C8H10N2OS (P-1): theory against experiment

Volume. Calculations give 9.53 Å³/atom with r2SCAN+rVV10. Experiment gives 9.93 Å³/atom (100 K, diffraction).